mBEEF run on AgFeZr2F11 in C2/m finished: calculated largest energy gap near the Fermi level = 1.491 eV, calculated HOMO-LUMO gap = 1.252 eV
DFT-HSE06 run on chalcopyrite AgInS2 in I-42d, Rh substituting for Ag, 25% Rh finished: calculated largest energy gap near the Fermi level = 0.612 eV, calculated HOMO-LUMO gap = 0.612 eV, total spin magnetic moment of the cell = 2 Bohr magnetons, largest atomic spin magnetic moment = 1.476 Bohr magnetons [experiment: undoped AgInS2 (chalcopyrite, I-42d): band gap = 1.87 eV (300 K)]
DFT-HSE06 run on YTiF₆ (yttrium titanium fluoride) in Fm3̄m, No. 225, (001)-oriented surface, t_film = 8.2 Å finished: IP = 6.23 eV
DFT-r2SCAN run on NaAgV2O4F4 in P2/c finished: calculated largest energy gap near the Fermi level = 1.976 eV, calculated HOMO-LUMO gap = 1.976 eV
DFT-r2SCAN run on Al₃PAs₂ in Pm, No. 6, neutral phosphorus-on-aluminum antisite (PAl) (site 3 of 6), vs. pure elements, 48 atoms/cell finished: formation energy = 3.25 eV
DFT-r2SCAN run on La-Cu-Al compound La₃Cu₂Al₃ in P2₁/m, No. 11, substitutional zinc on the copper site (ZnCu), site fraction 1/8 finished: density of states within about 0.4 eV of the Fermi energy = 0.681 states/eV per atom
DFT-r2SCAN run on CuFeCoGe2 in P2/c, Au substituting for Cu, 1 in 6 finished: density of states within about 0.4 eV of the Fermi energy = 0.586 states/eV per atom
HISS run on V₂WSi₂ (vanadium tungsten silicide) in P4/mbm, No. 127, substitutional germanium on the silicon site (Ge_Si), site fraction 1/12 finished: density of states within about 0.4 eV of the Fermi energy = 0.401 states/eV per atom
r²SCAN+rVV10 run on β′-molybdenum trioxide, substitutional iridium on the molybdenum site (IrMo) (site 1 of 2), site fraction 1/8 finished: substitutional energy = 6.67 eV
DFT-PBEsol run on TaCo2 in Cmcm finished: average volume per atom = 12.2 Å³/atom [experiment: TaCo2 (Fd-3m): volume = 12.59 Å³/atom (diffraction)]
r²SCAN+SOC run on TiNb₃C₂P₂ in P3m1, No. 156, (112̄0)-oriented surface, t_film = 6.5 Å finished: workfunction = 4.12 eV
PBEsol+DMFT run on LaMnNP in P4/nmm, No. 129, neutral lanthanum vacancy (VLa), periodic cell with 32 atoms finished: max. long-lived d moment (PM state) = 1.098 Bohr magnetons, largest instantaneous d-electron local moment = 2.151 Bohr magnetons
rev-vdW-DF2 run on Ag₂BiSbO₂S₂ in Imma, No. 74 (remark: doubtful: the cell and its end members may not have kept one structure) finished: formation energy referenced to the P4/nmm phases of AgBiOS and AgSbOS = -10.68 meV atom⁻¹
PET-OMAD-S (machine-learned potential) run on Mg2Sc2Pd in I4/mmm, neutral Sc-on-Pd antisite, 25-atom cell, from the pure elements finished: formation energy = 2.21 eV
DFT-PBEsol run on Al₃InPAsSb₂ in Amm2, No. 38 finished: bulk modulus K = 60 GPa
DFT-r2SCAN run on Sc-Pt-Ga compound Sc₃PtGa₅ in P6̄2m, No. 189, (101̄0)-oriented surface, t_film = 22.9 Å finished: surface energy per unit area = 1.58 J/m^2